Simulation summary

| Compound | Space group | System | Method | Remark | Calculated bandgap [eV] | lab value |
|---|---|---|---|---|---|---|
| β-silicon carbide | - | - | HSE06 hybrid DFT | - | 2.32 | band gap 2.36 eV (3C, 300 K) |
| Ga2Al4As3Sb3 | Cm | +6.75% shear strain between [100] and [010] | DFT (PBEsol) | - | 0.23 | - |
| Co2Ni2GeSi3 | Pm, no. 6 | ε_biax = +1.6% in the (001) plane | r2SCAN meta-GGA | - | 0.00 | - |
| NiAs-type MnSe | P63/mmc | - | DFT (PBE) | doubtful: the gap is so narrow that the bands may be crossed or inverted | 0.02 | MnSe (NaCl type, Fm-3m): band gap 2.5 eV |
| MgCd2Te3 | Immm, no. 71 | - | PBE+D3 | - | 0.00 | - |
| Ge2Y2Te5 | P-3m1, no. 164 | - | r2SCAN+rVV10 | - | 1.02 | - |
| PZO | P4mm, no. 99 | - | HSE06@PBE | - | 3.18 | - |
| tantalum tetratelluride | P4/mcc, no. 124 | - | HSEsol | - | 0.00 | band gap 0 eV (metallic, no gap) |